Formula; Symmetry; Case; Functional; Result; measured
Rb2ScAgCl6; No. 123; under uniaxial strain of +3% in the [110] direction; SevenNet-l3i5 (machine-learned potential); V/N 29.6 Å³ per atom; -
SnP2S6; -; two-dimensional crystal, +1% in-plane biaxial strain; DFT (PBE); "ΔE vs. the undeformed cell 0.854 meV per atom; mean normal membrane stress (tension positive) 0.471 N/m"; -
MgCd2ZnSe4; I-4; -; PET-OMAD-S+D3(BJ) (machine-learned potential); "single-crystal elastic constant C44 22.90 GPa; isotropic Poisson ratio (VRH) 0.370; vL (polycrystal) 3.886 km s⁻¹; polycrystalline transverse sound velocity 1.763 km s⁻¹; elastic Debye temperature θD 201.7 K"; -
W5Mo2N7; No. 187; at 2 GPa; r2SCAN meta-GGA; "unit-cell parameter a 2.856 Å; c-axis length 20.18 Å; density ρ 14.08 g/cm3; average nearest-neighbor distance ⟨dNN⟩ 2.168 Å; shortest Mo–neighbor distance in the first coordination shell 2.234 Å; largest Mo–ligand distance in the first coordination shell 2.244 Å"; -
Cd2HgTe3; No. 119; -; DFT (PBEsol); V/N 34.4 Å³ per atom; -
Sc2O3; No. 167; under uniaxial strain of -1% in the [1-100] direction; r2SCAN meta-GGA; V/N 11.6 Å³ per atom; unstrained Sc2O3 (Ia-3): volume 11.92 Å³/atom (diffraction)
3C-SiC; No. 216; -; PBEsol+D3; computed lowest direct band-gap energy E_dir 4.466 eV; smallest direct gap 6.0 eV (cubic, 300 K)
Co3Cu; No. 47; -; DFT (PBEsol); enthalpy of formation 0.11 eV per atom; -